First-principles data

NiCoS2 in P-4m2 by rev-vdW-DF2 (remark: not the ground state) -> density of states within about 0.2 eV of the Fermi energy 1.128 states/eV per atom, ⟨vF⟩ 2.884 10⁵ m/s, spin polarization near the Fermi level -4.00 %, maximum site-projected spin moment 0.144 μ_B
WTiN in C2/m by DFT-r2SCAN -> ρ_calc 11.27 g/cm³, mean nearest-neighbour (NN) spacing 2.089 Å, unit cell dimension a 9.976 Å, b 2.868 Å, unit cell dimension c 5.125 Å, conventional unit-cell parameter β 98.85 deg
TaZr2S5Se in P3m1, No. 156 by r2SCAN+D3(BJ) -> theoretical energy gap 0.00 eV
2H-WS2 in P63/mmc, +6.75% shear strain between [0001] and [1-100] by optB88-vdW (remark: without LO-TO splitting) -> top zone-centre optical mode 432 cm^-1 [experiment: unstrained WS2 (P63/mmc): highest zone-centre phonon = 438.3 cm⁻¹ (powder, 300 K, infrared reflectance)]
V5MoN6 in P-62m, No. 189 by DFT-PBEsol -> ΔHf -1.26 eV atom⁻¹
dinickel germanide (Ni2Ge) in P63/mmc, No. 194, (11-20) plane strained biaxially by +1% by DFT-r2SCAN (remark: without LO-TO splitting) -> top zone-centre optical mode 299 cm^-1
Ti3TaCN3 in P4/mmm by DFT-HSE06 -> ΔHf -1.51 eV atom⁻¹
blue gold (AuIn2), uniaxial strain ε = +0.75% along [110] by DFT-PBEsol -> atomic volume 23.4 Å³/atom [experiment: unstrained AuIn2 (Fm-3m): volume = 22.91 Å³/atom (diffraction)]
ordered Sn0.75Ge0.25S0.5Se1.5 in P3m1, No. 156, (0001) plane strained biaxially by +0.8% by HSE06+D3(BJ) -> theoretical minimum direct band gap 1.195 eV, energy difference ΔE with respect to the unstrained lattice 1.306 meV per atom, average in-plane stress (tensile positive) 1.187 GPa
HfMnAu4 in P4/mmm by DFT-r2SCAN -> density of states within about 0.2 eV of the Fermi energy 0.344 states/eV per atom, spin polarization near the Fermi level 15.30 %, maximum site-projected spin moment 4.325 μ_B
TiNiB in Cmcm, No. 63 by DFT-r2SCAN -> ρ_calc 6.252 g/cm³, mean nearest-neighbour (NN) spacing 2.094 Å, unit cell dimension a 3.157 Å, b 13.12 Å, unit cell dimension c 3.011 Å, average distance from the Ti site to its 11 nearest neighbors 2.448 Å
Mn3Fe5 in R32, No. 155 by MEAM (force field) -> atomic volume 12.2 Å³/atom
ordered TiMo0.5W0.5Ge2Si2 in C222, No. 21 by WC -> density of states within about 0.4 eV of the Fermi energy 0.371 states/eV per atom
BaCaZn2In2 in P-3m1 by BEEF-vdW -> ΔHf -0.38 eV atom⁻¹
LaScSe2 in R3m by DFT-r2SCAN -> ΔHf -2.00 eV atom⁻¹
ordered Mg0.125Cd0.5Hg0.375Se in P3m1, No. 156, using the MgCd4Hg3S8 cell parameters by HISS -> theoretical energy gap 1.34 eV